First-principles data

Ir$_4$Mn [C2/m] (8 GPa) was studied in rMS-RPBEl, where its magnetization M equals 0.0 μB per atom.

Sr$_5$N$_2$Se$_2$ [C2/m] was studied in GGA-PBEsol, where its heat of formation equals -1.2 eV/atom.

Within rVV10, C$_8$H$_6$Te$_2$ [P2$_1$/c] is found to have a bulk modulus of 13 GPa.

Within GGA-PBEsol, TaMn$_2$Ga [P4/mmm] is found to have a magnetization M of 0.5 μB per atom.

Cr2TaWN4 [P3] was studied in GGA-PBEsol, where its mass per unit volume equals 9.900 g cm⁻³, its average nearest-neighbour interatomic distance equals 1.888 Å, its lattice constant a equals 5.346 Å and its c equals 10.67 Å.

Within r²SCAN, MgCu$_2$SnS$_4$ [P$\bar{4}$2m] is found to have a m$_h$* (harmonic average over directions) of 0.418 m_e.

Within GGA-PBEsol, CrPd3 [I4/mmm] (-2.4% biaxial strain in the (001) plane, other dimensions held) is found to have an average nearest-neighbour interatomic distance of 2.653 Å, a shortest bond length from Pd to its first coordination sphere of 2.653 Å and a longest Pd bond length in the first coordination shell of 2.690 Å.

As measured, C2H5NO2 (P31) has an optical gap of 4.86 eV (UV-vis transmission). Within HSE06+D3, gamma-glycine (C$_2$H$_5$NO$_2$) is found to have a calculated band gap of 6.9 eV.

ZrTa$_2$Fe$_3$ [P4/mmm] (non-spin-polarized) was studied in HSE06, where its cell volume per atom equals 15 Å³ per atom.

TiPdSi [P6$_3$mc] was studied in HSEsol, where its polycrystalline transverse sound velocity equals 3.391 km s⁻¹ and its elastic-constant Debye temperature T$_D$ equals 460.5 K.

IrAlO$_4$ [I4$_1$md] (7.5 GPa) was studied in r²SCAN, where its calculated band gap equals 0.0 eV.

As measured, unstrained MoGe2 (Pnma) has a volume of 15.65 Å³/atom (diffraction). Within PET-OMAD-S (machine-learned potential), molybdenum digermanide [P6$_2$22] (under biaxial strain of +1.5% in the (0001) plane) is found to have a cell volume per atom of 15 Å³ per atom.

Within MVS, AsSe [P63/mmc] (at 4.5 GPa) is found to have an average band velocity magnitude at E$_F$ of 6.624 10⁵ m/s.

Within PET-OMAD-S (machine-learned potential), TiZrCN [P4/mmm] is found to have a bulk modulus of 234 GPa.

Within GGA-PBEsol, Co3PtNi2 [I41/amd] (+2.4% biaxial strain in the (001) plane, other dimensions held) is found to have a density of states within about 0.4 eV of the Fermi energy of 1.209 states/eV per atom, a spin polarization near E$_F$ of -66.44 %, a maximum local spin moment of 1.779 μ_B, an elastic strain energy of 18.77 meV/atom and an average in-plane normal stress (+ tensile, − compressive) of 10.66 GPa.

Within r²SCAN, SrCaS2O8 [R-3] is found to have an elastic-constant Debye temperature T$_D$ of 409.8 K.